Computed values

At the DFT-PBE level, TiCo3B2 (R-3m) shows a formation energy per atom of -0.53 eV atom⁻¹.
According to PBE0, KIF4 (C2/m) has a formation energy per atom of -1.93 eV atom⁻¹.
At the r2SCAN+U level, monoclinic La2 Mn1 O6 Ru1 (P2_1/c) shows a formation energy per atom of -2.76 eV atom⁻¹.
According to r2SCAN+U, rhombohedral Cr1 Fe1 Li1 Nb1 O6 (R3) has a formation energy per atom of -2.43 eV atom⁻¹.
According to DFT (r2SCAN), MnFe2Se4 (P222) has a formation energy per atom of -0.53 eV atom⁻¹.
According to DFT (r2SCAN), tetragonal Lu2 O4 Te1 Zr1 (P4/mmm) has a formation energy per atom of -3.32 eV atom⁻¹.
At the DFT-PBE level, A7 P (R-3m) shows a formation energy per atom of 0.04 eV atom⁻¹. When P (phase not stated) is measured, the formation enthalpy is -4.2 kcal/mol (relative to solid P4).
At the DFT-PBE level, L12 TmPt3 shows a formation energy per atom of -1.06 eV atom⁻¹. Measurements on TmPt3 (Pm-3m) find a formation enthalpy of -364 kJ/mol (give or take 0.022, by direct synthesis calorimetry).
At the DFT (r2SCAN) level, hexagonal Be3 Ni1 Ru2 (P6_3/mmc) shows a formation energy per atom of -0.32 eV atom⁻¹.
According to DFT (r2SCAN), cubic La1 Ru1 Sb1 (P2_13) has a formation energy per atom of -0.63 eV atom⁻¹.
According to DFT (r2SCAN), hexagonal ordered Mg0.5Hg0.5 (P6_3/mmc) has a formation energy per atom of -0.16 eV atom⁻¹. Experimentally, MgHg (Pm-3m) has a formation enthalpy of -56.3 kJ/mol (298 K, Knudsen effusion mass spectrometry).
At the DFT (r2SCAN) level, Cs3CoF6 (Fm-3m) shows a formation energy per atom of -2.74 eV atom⁻¹.
At the DFT (r2SCAN) level, tetragonal Li1 Na1 O6 Ta2 (I4/mmm) shows a formation energy per atom of -2.89 eV atom⁻¹.
At the DFT-PBE level, tetragonal B1 K1 N2 Na2 (I4/mmm) shows a formation energy per atom of -0.50 eV atom⁻¹.
According to hybrid DFT (HSE06), tetragonal Bi1 I1 O2 Pb1 (P4/mmm) has a formation energy per atom of -1.05 eV atom⁻¹.
According to DFT (r2SCAN), rhombohedral Br4 Eu2 H1 (R-3m) has a formation energy per atom of -1.97 eV atom⁻¹.
At the rev-vdW-DF2 level, rhombohedral As1 Bi1 Sn1 Te1 (R3m) shows a formation energy per atom of -0.16 eV atom⁻¹.
According to DFT (r2SCAN), orthorhombic Mn1 Ni2 Si1 (Pmmn) has a formation energy per atom of -0.44 eV atom⁻¹.
According to DFT-PBE, hexagonal Pt3 Zr5 (P6_3/mcm) has a formation energy per atom of -0.83 eV atom⁻¹.
At the DFT (r2SCAN) level, orthorhombic Gd1 Pt2 U1 (Amm2) shows a formation energy per atom of -1.07 eV atom⁻¹.
According to r2SCAN+rVV10, orthorhombic Al1 Sb3 Sr3 (Pnma) has a formation energy per atom of -1.06 eV atom⁻¹.
At the vdW-DF3-opt2 level, orthorhombic La1 Te6 Th1 (Amm2) shows a formation energy per atom of -1.05 eV atom⁻¹.
At the DFT (r2SCAN) level, orthorhombic Cu1 K1 S3 Th1 (Cmcm) shows a formation energy per atom of -1.70 eV atom⁻¹.
According to DFT (r2SCAN), trigonal Ca2 Eu1 N2 (P-3m1) has a formation energy per atom of -0.84 eV atom⁻¹.